Computed values

| crystal | space group | case | method | remark | result | measured |
|---|---|---|---|---|---|---|
| Mn$_{5}$Si | P-62m | - | PET-OMat-S (machine-learned potential) | - | mean atomic volume 11.0 Å3/atom | - |
| RuWV$_{4}$(100) slab | Cmmm | t$_{film}$ = 6.3 Å | r2SCAN meta-GGA | - | work function 4.78 eV | - |
| PtSrO$_{3}$(11-20) slab | R-3 | t$_{film}$ = 11.1 Å | DFT (PBEsol) | - | calculated smallest direct gap 0.582 eV | - |
| V2FeNi3Zn6 | I4mm | - | DFT (PBEsol) | doubtful | magnetization M 0.23 μB/atom | - |
| Ca2ScBiO6 | P21/c | (010) surface, 11.5 Å film | r2SCAN meta-GGA | - | electron affinity 4.65 eV | - |
| Al$_{2}$Ni(100) slab | Immm | t$_{film}$ = 7.8 Å | WC | - | calculated band gap 0.00 eV | - |
| Ir$_{2}$Mo(100) slab | Pnma | t$_{film}$ = 4.8 Å | r2SCAN meta-GGA | - | mean nearest-neighbor separation 2.620 Å; extent of the slab's atomic coordinates along the surface normal 2.916 Å; separation of the closest pair of atoms 2.593 Å | - |
| Zr$_{2}$HfS$_{6}$ | P-31m | - | PET-OMat-S+D3(BJ) (machine-learned potential) | - | mean atomic volume 21.7 Å3/atom | - |
| GaIn$_{5}$N$_{4}$As$_{2}$ | P1 | germanium at the arsenic position (next to 1 Ga and 3 In), 1-in-4 replacement | HSE06 hybrid DFT | - | D(E) averaged from about 0.4 eV below to about 0.4 eV above E$_{F}$ 0.045 states/eV per atom | - |
| CaSrNCl(11-20) slab | R3m | t$_{film}$ = 11.2 Å | DFT-LDA | - | E$_{vac}$ − E$_{VBM}$ 3.13 eV | - |
| LuTeH | P-6m2 | (11-20) surface, 7.7 Å film | SevenNet-l3i5 (machine-learned potential) | - | surface energy 0.61 J/m^2 | - |
| B2 RuAl | Pm-3m | As substituting for Ru, 1 in 16 | rev-vdW-DF2 | - | D(E) averaged from about 0.4 eV below to about 0.4 eV above E$_{F}$ 0.625 states/eV per atom | - |
| Bi$_{2}$AuY | P4/mmm | neutral bismuth-site vacancy, supercell size: 32 atoms, reference: pure elements | HSE06 hybrid DFT | doubtful: it includes the strain energy of another functional's geometry | ΔE$_{f}$ 0.17 eV | - |
| InZr$_{2}$Mg | P4/mmm | - | PET-OMat-S (machine-learned potential) | - | mean atomic volume 21.9 Å3/atom | - |
| wolframite-type NbScO$_{4}$ | P2/c | - | revTPSS | - | calculated width of the largest electronic gap close to E$_{F}$ 3.672 eV; calculated energy gap between occupied and unoccupied states 3.672 eV | band gap 4.8 eV (monoclinic wolframite-type, powder, UV-vis diffuse reflectance) |
| ordered Sr$_{0.75}$Ca$_{0.25}$Al$_{2}$ | P3m1 | neutral nitrogen at an interstitial site, supercell size: 36 atoms, reference: pure elements | PET-OMAD-S (machine-learned potential) | - | ΔE$_{f}$ -1.04 eV | - |
| Pd$_{6}$TaHf | P6$_{3}$/mmc | - | HSE06 hybrid DFT | - | D(E) averaged from about 0.4 eV below to about 0.4 eV above E$_{F}$ 0.222 states/eV per atom | - |
| Y3Ni8Ag | R3m | Sc substituting for Y (next to 12 Ni and 4 Y), 1 in 9 | r2SCAN meta-GGA | - | a-axis length 4.946 Å; c 24.33 Å; mean dopant–neighbour distance over the 16 closest atoms 2.925 Å; volume change per atom -0.991 % | - |
| Ag$_{2}$Pd$_{7}$ | - | (10-11)-oriented film, around 11 Å thick, {311} surface in the parent cubic setting, substitutional Li on the outermost Ag sites | HSE06 hybrid DFT | - | D(E) averaged from about 0.2 eV below to about 0.2 eV above E$_{F}$ 0.729 states/eV per atom | - |
| NiMgP | P6$_{3}$/mmc | selenium at the phosphorus position, 1-in-8 replacement | TPSS | - | D(E) averaged from about 0.4 eV below to about 0.4 eV above E$_{F}$ 0.449 states/eV per atom | - |
| ZnScMg$_{2}$ | F-43m | neutral scandium-site vacancy, supercell size: 32 atoms, reference: pure elements | SevenNet-l3i5 (machine-learned potential) | - | ΔE$_{f}$ 0.01 eV | - |
| Co6SiGe2 | P-62m | Ga substituting for Ge, 1 in 6 | r2SCAN meta-GGA | - | D(E) averaged from about 0.4 eV below to about 0.4 eV above E$_{F}$ 0.825 states/eV per atom; spin polarization near the Fermi level -68.44 %; total spin moment per cell 22.34 μ_B; maximum spin magnetic moment on a single atom 1.450 μ_B | - |
| W$_{2}$Ba$_{3}$O$_{9}$ | R-3c | magnesium at the tungsten position, 1-in-4 replacement | DFT (PBEsol) | - | substitution energy E$_{sub}$ 9.27 eV | - |
| Sc8Sn2SeS5 | Immm | - | PET-MAD-S 1.6 (machine-learned potential) | - | K$_{0}$ 79 GPa | - |